GeSi11 [#8], (001)-plane biaxial strain: -1.6%; HSE06@PBE; calculated direct band gap 1.291 eV
bridgmanite (MgSiO3) [Pnma]; DFT (LDA); calculated direct band gap 6.308 eV [experiment: MgSiO3 (enstatite, Pbca): band gap 8.8 eV (300 K, normal-incidence specular reflectance)]
WSTe [#160], shear strain of +2.25% between the [0001] and [1-100] directions; GW (G0W0 from PBE); calculated direct band gap 2.071 eV
Sc2GaN3 [#123], lattice parameters set to Sc2AlN3 values; DFT-PBEsol (remark: doubtful: the gap is so narrow that the bands may be crossed or inverted); calculated direct band gap 0.089 eV
β-Si3N4; RPBE; calculated direct band gap 4.354 eV [experiment: Si3N4 (Fd-3m): band gap 4.85 eV (powder, soft X-ray emission and absorption)]
PbSrSn2O6 [#187], external pressure of 1.5 GPa; DFT-PBEsol; calculated direct band gap 2.558 eV
TaVO5 [#11], lattice parameters set to TaNbO5 values; DFT-HSE06; calculated direct band gap 2.241 eV
MoSSe [P-3m1]; GW (G0W0 from PBE) (remark: doubtful); calculated direct band gap 2.013 eV
TiO2 [#154], (0001)-plane biaxial strain: +2.4%; GFN1-xTB (tight binding); calculated direct band gap 3.168 eV [experiment: unstrained TiO2 (anatase, I41/amd): smallest direct gap 3.98 eV (experiment quoted from earlier work)]
Mg3As2 [Pn-3m], on the lattice of Mg3P2; WC; calculated direct band gap 0.929 eV [experiment: unstrained Mg3As2 (cubic, Ia-3): band gap 2.6 eV]
galena (PbS), +1.2% [001] uniaxial strain; GW (G0W0 from PBE); calculated direct band gap 0.639 eV [experiment: unstrained PbS (rocksalt, Fm-3m): smallest direct gap 0.41 eV (300 K)]
Rb2PbSeSO6 [R-3m], on the lattice of Rb2CdSeSO6; DFT-r2SCAN; calculated direct band gap 3.975 eV
SnMgSe2 [#99]; HSE06@PBE; calculated direct band gap 1.263 eV
Sn2PtS5Se [#156], -0.5% [0001] uniaxial strain; HSE06@PBE; calculated direct band gap 2.017 eV
I-AuBr; WC; calculated direct band gap 1.605 eV
K4Li2AsP [Amm2]; HSE06@PBE; calculated direct band gap 1.629 eV
Sc2GaAlS6 [#146], uniaxial strain ∥ [0001]: +2%, transverse dimensions constant; WC; calculated direct band gap 1.805 eV
Cd5MgS5Se [#156], external pressure of 0.5 GPa; PBEsol0; calculated direct band gap 2.452 eV
MnSbS3 [#148], (0001)-plane biaxial strain: -0.8%; DFT-HSE06; calculated direct band gap 1.086 eV; maximum atom-resolved spin moment 3.368 μB
wurtzite BP [P63mc]; HSE03; calculated direct band gap 3.421 eV [experiment: BP (F-43m): smallest direct gap 4.25 eV (film, photo- and electroreflectance)]
W2MoO9 [#164], (0001)-plane biaxial strain: +1.5%; revPBE; calculated direct band gap 0.603 eV
BaSrTi2O6 [#123], -0.8% [001] uniaxial strain; DFT-PBE; calculated direct band gap 2.012 eV [experiment: BaSrTi2O6 (alloy, Pm-3m): smallest direct gap 3.96 eV (film, optical transmittance)]
HfO2 [#137], (110)-plane biaxial strain: -1%; HSE06@PBE; calculated direct band gap 6.499 eV [experiment: unstrained HfO2 (monoclinic, P21/c): smallest direct gap 5.61 eV (powder, 300 K, diffuse reflectance)]
SnZr2N4 [#74]; PBE0@PBE; calculated direct band gap 3.359 eV
Pb2AlNbO6 [#123]; GW (G0W0 from PBE); calculated direct band gap 2.221 eV
luzonite Ga0.75Al0.25As; rSCAN; calculated direct band gap 1.220 eV [experiment: Ga0.75Al0.25As (alloy, F-43m): band gap 1.81 eV (film, 300 K, direct, reflectivity)]
GaLu3O6 [#146]; DFT-PBEsol; calculated direct band gap 3.739 eV
Li2PtF6 [#136]; HSE06@PBE; calculated direct band gap 4.757 eV
Al2O3 [#160], +2.4% [0001] uniaxial strain; GW (G0W0 from PBEsol); calculated direct band gap 6.600 eV [experiment: unstrained Al2O3 (hR10, R-3c): band gap 8.7 eV (ceramic, >99% purity)]
YScInN3 [#44], under biaxial strain of -2.4% in the (001) plane, other dimensions fixed; SCAN; calculated direct band gap 1.767 eV
AlN, shear strain of +1.2% between the [0001] and [1-100] directions; DFT-HSE06; calculated direct band gap 5.388 eV [experiment: unstrained AlN (2H, P63mc): band gap 6.2 eV (300 K)]
ScI3 [#162]; DFT-HSE06; calculated direct band gap 3.116 eV